When cubic OsMn₃Sc₁₁ (Fm3̄m) is calculated with PBE, the lattice constant a is 13.49 angstrom. When monoclinic Mn₃NiRbO₈ (C2/m) is calculated with PBE+U, the lattice constant a is 10.15 angstrom, the b-axis length is 5.773 angstrom, the c-axis lattice parameter is 7.694 angstrom and the β angle of the conventional unit cell is 115.5 °. When monoclinic Ni₂Na₂O₃ (P2₁/c) is calculated with PBE+U, the lattice constant a is 5.837 angstrom, the b-axis length is 5.794 angstrom, the c-axis lattice parameter is 6.142 angstrom and the β angle of the conventional unit cell is 119.6 °. We ran r2SCAN on H4MnO2Br2 (C2/m) (+2% uniaxial strain along [010]) (remark: not the ground state) and found that its lattice constant a is 7.726 angstrom, its b-axis length is 9.058 angstrom, its c-axis lattice parameter is 3.877 angstrom, its crystal density is 3.118 g/cm^3, its avg. NN distance rNN is 1.417 angstrom and its minimum first-shell distance around O is 0.976 angstrom. In experiments on unstrained H4MnO2Br2 (CoCl2·2H2O type, monoclinic, C2/m), the density is 3.102 g/cm³ (298 K, X-ray density). When monoclinic VTaP₂ (C2) (biaxially strained by -0.5% in the (001) plane) is calculated with r2SCAN, the lattice constant a is 4.583 angstrom, the b-axis length is 11.01 angstrom, the c-axis lattice parameter is 7.245 angstrom, the crystal density is 8.419 g/cm^3, the avg. NN distance rNN is 2.420 angstrom and the minimum first-shell distance around Ta is 2.454 angstrom. We ran PBE on orthorhombic Fe₁₁MoTb (Imm2) and found that its lattice constant a is 4.694 angstrom, its b-axis length is 8.432 angstrom and its c-axis lattice parameter is 8.519 angstrom. When LiInSn2O6 (Pmm2) is calculated with PBEsol, the lattice constant a is 3.453 angstrom, the b-axis length is 7.924 angstrom, the c-axis lattice parameter is 5.038 angstrom, the crystal density is 5.483 g/cm^3 and the avg. NN distance rNN is 2.005 angstrom. When TiV2AlC2 (P63/mmc) is calculated with PBE, the lattice constant a is 2.967 angstrom and the c-axis lattice parameter is 18.09 angstrom. When CoSb2 (Pnnm) is calculated with PBEsol, the lattice constant a is 5.554 angstrom, the b-axis length is 6.334 angstrom, the c-axis lattice parameter is 3.346 angstrom, the crystal density is 8.534 g/cm^3 and the avg. NN distance rNN is 2.519 angstrom. Measurements on CoSb2 (arsenopyrite, P21/c) find a density of 8.37 g/cm³ (298 K). We ran PBEsol on monoclinic V₂CrInO₈ (C2/m) (biaxially strained by -1% in the (001) plane) and found that its lattice constant a is 8.280 angstrom, its b-axis length is 5.564 angstrom, its c-axis lattice parameter is 6.406 angstrom, its crystal density is 4.464 g/cm^3, its avg. NN distance rNN is 1.762 angstrom and its minimum first-shell distance around V is 1.664 angstrom. We ran LDA on monoclinic HfSn₂GeSi₂N₈ (Pm) (biaxially strained by -0.8% in the (001) plane) and found that its lattice constant a is 8.092 angstrom, its b-axis length is 3.125 angstrom, its c-axis lattice parameter is 8.235 angstrom, its crystal density is 5.904 g/cm^3, its avg. NN distance rNN is 1.824 angstrom and its minimum first-shell distance around Ge is 1.804 angstrom. When monoclinic SbAs₇ (Pm) is calculated with PBE+D3(BJ), the lattice constant a is 6.676 angstrom, the b-axis length is 3.852 angstrom, the c-axis lattice parameter is 7.198 angstrom, the crystal density is 6.099 g/cm^3, the avg. NN distance rNN is 2.562 angstrom and the β angle of the conventional unit cell is 108.1 °. We ran LDA on rock salt GeTe (Fm3̄m) and found that its lattice constant a is 5.867 angstrom, its crystal density is 6.586 g/cm^3 and its avg. NN distance rNN is 2.933 angstrom. Experimentally, it has a = 6.01 Å (β, rock-salt, high-temperature phase, stable above 630-700 K) and a density of 6.14 g/cm³ (halite). We ran r2SCAN on Nb2CAs MAX phase (P63/mmc) and found that its lattice constant a is 3.344 angstrom, its c-axis lattice parameter is 11.87 angstrom, its crystal density is 7.879 g/cm^3, its avg. NN distance rNN is 2.342 angstrom, its minimum first-shell distance around As is 2.674 angstrom and its longest As bond length in the first coordination shell is 2.674 angstrom. As measured, it has a = 3.322, c = 11.911 Å (293 K, powder XRD) and a density of 8.05 g/cm³. We ran r2SCAN on trigonal Ta₆CN₂ (P312) and found that its lattice constant a is 5.331 angstrom, its c-axis lattice parameter is 4.923 angstrom, its crystal density is 15.43 g/cm^3, its avg. NN distance rNN is 2.164 angstrom, its minimum first-shell distance around C is 2.170 angstrom and its longest C bond length in the first coordination shell is 2.170 angstrom. We ran PBE on tetragonal Co₆Sr₂As₅ (I4/mmm) and found that its lattice constant a is 3.851 angstrom and its c-axis lattice parameter is 29.89 angstrom. When monoclinic NbTaO₅ (C2/m) (-3.6% [010] uniaxial strain) is calculated with r2SCAN, the lattice constant a is 7.761 angstrom, the b-axis length is 7.443 angstrom, the c-axis lattice parameter is 7.085 angstrom, the crystal density is 6.240 g/cm^3, the avg. NN distance rNN is 1.896 angstrom and the minimum first-shell distance around Ta is 1.902 angstrom. We ran PBE on HfZrNb2O8 (P-4m2) (-1% biaxial strain in the (001) plane) and found that its lattice constant a is 3.550 angstrom, its c-axis lattice parameter is 10.38 angstrom, its crystal density is 7.409 g/cm^3, its avg. NN distance rNN is 2.044 angstrom, its minimum first-shell distance around Zr is 2.063 angstrom and its longest Zr bond length in the first coordination shell is 2.063 angstrom. When orthorhombic BiPb₁₁ (Pmm2) is calculated with PBEsol (remark: doubtful: the k-mesh, or the interpolation on it, may be too coarse), the lattice constant a is 3.478 angstrom, the b-axis length is 17.10 angstrom, the c-axis lattice parameter is 6.013 angstrom, the avg. NN distance rNN is 3.460 angstrom, the minimum first-shell distance around Bi is 3.464 angstrom and the longest Bi bond length in the first coordination shell is 3.585 angstrom. We ran PBEsol on hexagonal MoN (P6₃/mmc) (biaxially strained by -0.8% in the (0001) plane) and found that its lattice constant a is 2.810 angstrom, its c-axis lattice parameter is 11.35 angstrom, its crystal density is 9.414 g/cm^3, its avg. NN distance rNN is 2.140 angstrom, its minimum first-shell distance around N is 2.125 angstrom and its longest N bond length in the first coordination shell is 2.185 angstrom. Measurements on unstrained MoN (hexagonal) find a density of 9.18 g/cm³ (theoretical density). We ran PBEsol on trigonal Nb₃CS₂ (P3̄m1) (at p = 9 GPa) and found that its lattice constant a is 3.089 angstrom, its c-axis lattice parameter is 19.50 angstrom, its crystal density is 7.316 g/cm^3, its avg. NN distance rNN is 2.355 angstrom, its minimum first-shell distance around C is 2.145 angstrom and its longest C bond length in the first coordination shell is 2.204 angstrom. We ran PBEsol on Ge2N2O (Cc) (+0.5% uniaxial strain along [010]) and found that its lattice constant a is 9.870 angstrom, its b-axis length is 5.458 angstrom, its c-axis lattice parameter is 5.930 angstrom, its crystal density is 4.661 g/cm^3, its avg. NN distance rNN is 1.814 angstrom and its minimum first-shell distance around Ge is 1.795 angstrom. When orthorhombic AlGa₂NP₂ (Imm2) (at p = 20 GPa) is calculated with PBE, the lattice constant a is 3.516 angstrom, the b-axis length is 3.548 angstrom, the c-axis lattice parameter is 14.19 angstrom, the crystal density is 4.549 g/cm^3, the avg. NN distance rNN is 2.078 angstrom and the minimum first-shell distance around P is 2.214 angstrom. We ran PBEsol on monoclinic Ir₃TiO₈ (C2/m) (at p = 2.5 GPa) and found that its lattice constant a is 8.987 angstrom, its b-axis length is 6.175 angstrom, its c-axis lattice parameter is 4.508 angstrom, its crystal density is 9.989 g/cm^3, its avg. NN distance rNN is 1.948 angstrom and its minimum first-shell distance around Ir is 1.944 angstrom. When rhombohedral Ti₃La₄O₁₂ (R3̄) (biaxially strained by -1.5% in the (0001) plane) is calculated with PBEsol, the lattice constant a is 5.449 angstrom, the c-axis lattice parameter is 26.27 angstrom, the crystal density is 6.572 g/cm^3, the avg. NN distance rNN is 2.003 angstrom, the minimum first-shell distance around O is 1.855 angstrom and the longest O bond length in the first coordination shell is 2.062 angstrom. Experiment gives unstrained Ti3La4O12 (R-3) a = 5.561, c = 26.24 Å (diffraction). We ran r2SCAN on 19H-SiC (biaxially strained by +0.75% in the (112̄0) plane) and found that its lattice constant a is 3.093 angstrom, its c-axis lattice parameter is 48.20 angstrom, its crystal density is 3.184 g/cm^3, its avg. NN distance rNN is 1.889 angstrom, its minimum first-shell distance around C is 1.888 angstrom and its longest C bond length in the first coordination shell is 1.906 angstrom. Experiment gives unstrained SiC (2H wurtzite, P63mc) a density of 3.2 g/cm³ (single crystal, X-ray density, X-ray diffraction). Experiment gives unstrained SiC (α, 19-layer, P3m1) a = 3.073, c = 47.75 Å. We ran PBEsol on NaBaBi (P-62m) (+1.5% biaxial strain in the (0001) plane) and found that its lattice constant a is 8.688 angstrom, its c-axis lattice parameter is 5.054 angstrom, its crystal density is 5.568 g/cm^3, its avg. NN distance rNN is 3.412 angstrom, its minimum first-shell distance around Bi is 3.285 angstrom and its longest Bi bond length in the first coordination shell is 3.635 angstrom. In experiments on unstrained NaBaBi (P-62m), a = 8.591, c = 5.091 Å (diffraction). When SnO (Cmc21) is calculated with rev-vdW-DF2, the lattice constant a is 4.600 angstrom, the b-axis length is 5.157 angstrom, the c-axis lattice parameter is 12.13 angstrom, the crystal density is 6.220 g/cm^3, the avg. NN distance rNN is 2.162 angstrom and the minimum Sn–neighbor distance d_min is 2.162 angstrom. When it is measured, a = 5, b = 5.72, c = 11.12 Å (diffraction, on the paper's own axes). When SnO (tP4, P4/nmm) is measured, the density is 6.45 g/cm³. When monoclinic Zn₄CdMgO₆ (P2/m) (biaxially strained by +1.6% in the (001) plane) is calculated with r2SCAN, the lattice constant a is 5.443 angstrom, the b-axis length is 3.117 angstrom, the c-axis lattice parameter is 7.424 angstrom, the crystal density is 6.515 g/cm^3, the avg. NN distance rNN is 2.149 angstrom and the minimum first-shell distance around Mg is 2.171 angstrom. We ran PBEsol on Cr2WHfN4 (P3m1) (remark: doubtful) and found that its lattice constant a is 2.811 angstrom, its c-axis lattice parameter is 21.85 angstrom, its crystal density is 11.60 g/cm^3 and its avg. NN distance rNN is 2.082 angstrom. We ran PBEsol on LiRh (P-6m2) (-3% biaxial strain in the (0001) plane) and found that its lattice constant a is 2.557 angstrom, its c-axis lattice parameter is 4.391 angstrom, its crystal density is 7.339 g/cm^3, its avg. NN distance rNN is 2.557 angstrom, its minimum first-shell distance around Rh is 2.557 angstrom and its longest Rh bond length in the first coordination shell is 2.646 angstrom. In experiments on unstrained LiRh (LiRh type, P-6m2), a = 2.649, c = 4.359 Å. When monoclinic Ni₂Fe₅ (C2/m) (biaxially strained by -1.2% in the (001) plane) is calculated with PBE, the lattice constant a is 16.58 angstrom, the b-axis length is 3.888 angstrom, the c-axis lattice parameter is 2.480 angstrom, the crystal density is 8.293 g/cm^3, the avg. NN distance rNN is 2.416 angstrom and the minimum first-shell distance around Fe is 2.410 angstrom.